At the r²SCANh level, tetragonal Ruddlesden-Popper Sr3Hf2O7 shows a calculated E_gap of 5.14 eV. At the HSE level, silver(I) hydrosulfide (Ama2) shows a calculated E_gap of 2.08 eV. According to HSE, CsTaSe3 (P63/mmc) has a ρ_calc of 5.77 g/cm3 and an energy relative to the most stable decomposition products of 30 meV per atom. At the r²SCAN level, NaRh2H7 (Cmmm) shows a calculated E_gap of 0.00 eV. According to r²SCAN, LaPdAuInSn (P4/nmm) has a ρ_calc of 9.57 g/cm3, an energy relative to the most stable decomposition products of 6 meV per atom, an E_coh of 4.22 eV per atom and a density of states at the Fermi energy of 0.55 per eV per atom. At the r²SCAN level, LaIrSi-type BaPtAs shows a heat of formation of -1.16 eV per atom. According to r²SCAN, LiMnF4 (P21/c) has a calculated Eg (direct) of 1.98 eV. At the optB86b-vdW level, RbSbSe (Pnma) shows a heat of formation of -0.65 eV per atom. At the HSE level, K2Ag2SnS4 (Fddd) shows a calculated Eg (direct) of 2.58 eV. According to r²SCAN, RbF3 (Pa-3) (spin-restricted) has a ρ_calc of 2.96 g/cm3 and an E_coh of 2.40 eV per atom. According to r²SCAN, Cs2TlCrF6 (Fm-3m) has a heat of formation of -2.92 eV per atom. At the r²SCAN+rVV10 level, NbVI6 (P2/m) shows a maximum on-site magnetic moment of 2.47 μ_B, a net magnetization of 0.00 T, an unsigned degree of spin polarisation at EF of 100 % and a FM stabilisation energy against the most favourable competing order of -14 meV per magnetic atom. At the r²SCAN level, NaMo4O6 (P4/mbm) shows a ρ_calc of 6.43 g/cm3, an energy relative to the most stable decomposition products of -15 meV per atom, an E_coh of 5.57 eV per atom and a density of states at the Fermi energy of 0.31 per eV per atom. According to r²SCAN+rVV10, Cs2La3YCl14 (P21/m) has an atomic volume of 30.5 Å³/atom. According to r²SCAN, lutetium oxyselenide (P-3m1) has a ρ_calc of 9.37 g/cm3, an energy relative to the most stable decomposition products of -75 meV per atom and an E_coh of 6.69 eV per atom. At the r²SCAN+U level, Mn3VO4 (Pm-3m) shows a ρ_calc of 5.40 g/cm3 and an energy relative to the most stable decomposition products of 43 meV per atom. At the r²SCAN level, CaPd6B3 (P-6m2) shows an atomic volume of 15.4 Å³/atom. At the r²SCAN+rVV10 level, Ba2PI2 (C2/m) shows a calculated Eg (direct) of 1.09 eV. According to GGA-PBE, LuTa2O5N (C2) has a heat of formation of -2.66 eV per atom. At the r²SCAN level, NaCa2Co3O9 (P-3c1) shows a ρ_calc of 4.66 g/cm3, an energy relative to the most stable decomposition products of 148 meV per atom, an E_coh of 4.64 eV per atom and a density of states at the Fermi energy of 0.53 per eV per atom. At the r²SCAN level, rhombohedral cesium trichlorogermanate (R3m) shows a calculated E_gap of 2.41 eV. At the r²SCAN level, LuPtBe (P63/mmc) shows a net spin moment of 0.00 μ_B/atom. According to r²SCAN, Pr2Si (R-3m) (remark: 4f moments left out) has a maximum on-site magnetic moment of 0.19 μ_B, a net magnetization of 0.18 T, an unsigned degree of spin polarisation at EF of 29 % and a FM stabilisation energy against the most favourable competing order of 91.6 meV per magnetic atom. At the r²SCAN+rVV10 level, Ta2Nb2O5F10 (Imm2) shows a heat of formation of -3.21 eV per atom. At the r²SCAN level, Y4MnFe3O12 (P-1) shows a current spin polarization along the optimal direction of 0.0 %, a maximum altermagnetic spin splitting of 0.00 eV and a mean altermagnetic spin-splitting energy ⟨ΔE⟩ of 0.000 eV. Experimentally, Cu2ZnSnSe4 (I-4) has a band gap of 1.0 eV (kesterite, approximate value). According to HSE, kesterite-type copper zinc tin selenide has a calculated E_gap of 0.81 eV. According to r²SCAN, KNaHfO3 (C2/c) has a ρ_calc of 5.01 g/cm3 and an E_coh of 5.55 eV per atom. At the rev-vdW-DF2 level, zirconium(I) bromide (R-3m) shows a net spin moment of 0.00 μ_B/atom. At the r²SCAN level, Sr2OsO5 (C2/c) shows a maximum on-site magnetic moment of 0.80 μ_B, a net magnetization of 0.00 T and a FM stabilisation energy against the most favourable competing order of -18 meV per magnetic atom. At the HSE level, Cs2ZnSn (Pmma) shows a calculated E_gap of 0.18 eV. According to r²SCANh, gallium orthotantalate (Pnc2) has a heat of formation of -2.68 eV per atom. Measurements on CsAgO (I4/mmm) find a volume of 26.96 Å³/atom (diffraction). According to GGA-PBE, CsAgO (I4/mmm) has an atomic volume of 28.5 Å³/atom.